DFT results

DFT-PBEsol gives strontium nitride bromide (space group R-3m, No. 166) (remark: without LO-TO splitting) a highest zone-center phonon frequency of 373 cm⁻¹.

DFT-r2SCAN predicts that ThPd$_2$Si$_2$ (space group I4/mmm, No. 139) (biaxial ε$_∥$ = +2.4%, (001) plane) (remark: without LO-TO splitting) has a highest zone-center phonon frequency of 407 cm⁻¹.

PET-OMAD-S (machine-learned potential) predicts that MgZn$_2$N$_2$ (space group P-3m1, No. 164) (remark: without LO-TO splitting) has a highest zone-center phonon frequency of 438 cm⁻¹.

MACE-MPA-0 (machine-learned potential) predicts that CoPd2Ni3 (space group C2) (remark: without LO-TO splitting) has a highest zone-center phonon frequency of 250 cm⁻¹.

SevenNet-0 (machine-learned potential) predicts that NaCl-type scandium antimonide (+2% uniaxial deformation along [001]) (remark: without LO-TO splitting) has a highest zone-center phonon frequency of 139 cm⁻¹.

PET-OMat-S (machine-learned potential) gives LaNiCoGe$_2$ (space group I-4m2, No. 119) (remark: without LO-TO splitting) a highest zone-center phonon frequency of 246 cm⁻¹.

PET-OMat-S (machine-learned potential) predicts that La$_3$Al (space group Pm-3m, No. 221) (remark: without LO-TO splitting) has a highest zone-center phonon frequency of 141 cm⁻¹.

rSCAN predicts that HfNF (space group F-43m, No. 216) (remark: without LO-TO splitting) has a highest zone-center phonon frequency of 560 cm⁻¹.

GFN1-xTB (tight binding) predicts that wurtzite gallium(III) arsenide (space group P6$_3$mc, No. 186) (+2.4% uniaxial deformation along [11-20]) (remark: without LO-TO splitting) has a highest zone-center phonon frequency of 213 cm⁻¹. Measurements on GaAs (P63mc) find a highest zone-centre phonon of 267 cm⁻¹ (nanostructure, Raman scattering at room temperature).

SevenNet-l3i5 (machine-learned potential) predicts that Ta$_2$VN$_3$ (space group R32, No. 155) (remark: without LO-TO splitting) has a highest zone-center phonon frequency of 472 cm⁻¹.

MACE-MPA-0+D3(BJ) (machine-learned potential) gives mercuric sulfate (space group F-43m, No. 216) (remark: without LO-TO splitting) a highest zone-center phonon frequency of 1054 cm⁻¹.

DFT-r2SCAN predicts that Cu$_4$ICl$_3$ (space group P-43m, No. 215) ((111) in-plane biaxial strain of -3%, no out-of-plane cell relaxation) (remark: without LO-TO splitting) has a highest zone-center phonon frequency of 258 cm⁻¹.

DFT-r2SCAN gives ScInN$_2$ (space group Pmn2$_1$, No. 31) (+1.6% uniaxial deformation along [001]) (remark: without LO-TO splitting) a highest zone-center phonon frequency of 626 cm⁻¹.

PET-OMat-S (machine-learned potential) gives Sc$_2$AlGaN$_4$ (space group Cm, No. 8) (remark: without LO-TO splitting) a highest zone-center phonon frequency of 674 cm⁻¹.

PET-OMat-S (machine-learned potential) predicts that CePrH$_4$ (space group R-3m, No. 166) (remark: without LO-TO splitting) has a highest zone-center phonon frequency of 1005 cm⁻¹.

DFT-r2SCAN gives Cd$_3$S$_2$Te (space group P-3m1, No. 164) (remark: without LO-TO splitting) a highest zone-center phonon frequency of 249 cm⁻¹.

rigid-ion Morse (force field) gives Al$_2$ZrO$_5$ (space group Cmcm, No. 63) (remark: without LO-TO splitting) a highest zone-center phonon frequency of 1025 cm⁻¹.

DFT (LDA) gives Sn$_2$GeSi (space group P-4m2, No. 115) (remark: doubtful: the k-mesh, or the interpolation on it, may be too coarse; without LO-TO splitting) a highest zone-center phonon frequency of 329 cm⁻¹.

DFT-PBE gives rutile niobium dioxide (space group P4$_2$/mnm, No. 136) (remark: without LO-TO splitting) a highest zone-center phonon frequency of 612 cm⁻¹.

PET-MAD-S 1.6 (machine-learned potential) predicts that Hf$_2$VN$_3$ (space group P-3m1, No. 164) (remark: without LO-TO splitting) has a highest zone-center phonon frequency of 581 cm⁻¹.

EAM (force field) gives Fe$_4$Co$_3$Ni (space group P4/mmm, No. 123) (remark: without LO-TO splitting) a highest zone-center phonon frequency of 318 cm⁻¹.

MACE-MPA-0+D3(BJ) (machine-learned potential) predicts that Mo2SSe2Te (space group P3m1) (+0.5% biaxial strain in the (0001) plane) (remark: without LO-TO splitting) has a highest zone-center phonon frequency of 387 cm⁻¹.

PET-OMat-S (machine-learned potential) predicts that Li$_6$MnO$_4$ (space group P6$_3$mc, No. 186) (remark: without LO-TO splitting) has a highest zone-center phonon frequency of 726 cm⁻¹.

DFT-PBE gives zinc tin arsenide (space group P-4m2, No. 115) (at the lattice parameters of ZnSnP$_2$) (remark: without LO-TO splitting) a highest zone-center phonon frequency of 273 cm⁻¹.

PET-OMat-S (machine-learned potential) gives Hf$_8$Al$_4$CN$_3$ (space group P-3m1, No. 164) (remark: without LO-TO splitting) a highest zone-center phonon frequency of 622 cm⁻¹.

DFT-PBEsol predicts that Mg$_2$STe (space group P3m1, No. 156) (biaxial ε$_∥$ = +2%, (0001) plane) (remark: without LO-TO splitting) has a highest zone-center phonon frequency of 355 cm⁻¹.

DFT-PBE predicts that BaPbTi$_2$O$_6$ (space group Pmm2, No. 25) (remark: without LO-TO splitting) has a highest zone-center phonon frequency of 713 cm⁻¹.

DFT-PBE predicts that frankdicksonite (barium fluoride) (uniaxial [111] strain of +1.6%, laterally clamped) (remark: without LO-TO splitting) has a highest zone-center phonon frequency of 225 cm⁻¹. Experimentally, unstrained BaF2 (fluorite, Fm-3m) has a highest zone-centre phonon of 240.9 cm⁻¹ (single crystal, 300 K, Raman spectroscopy).

DFT (LDA) predicts that ScGaN$_2$ (space group R-3m, No. 166) (remark: without LO-TO splitting) has a highest zone-center phonon frequency of 653 cm⁻¹.

PET-OMAD-S (machine-learned potential) predicts that SiGe$_7$ (space group P3m1, No. 156) (uniaxial [0001] strain of -4.5%, laterally clamped) (remark: without LO-TO splitting) has a highest zone-center phonon frequency of 407 cm⁻¹.

DFT-PBE gives orthorhombic calcium chloride (space group Pnnm, No. 58) (remark: without LO-TO splitting) a highest zone-center phonon frequency of 240 cm⁻¹.

PET-OMat-S (machine-learned potential) gives MnFe2Pt2Pd7 (space group Pmm2) (remark: without LO-TO splitting) a highest zone-center phonon frequency of 207 cm⁻¹.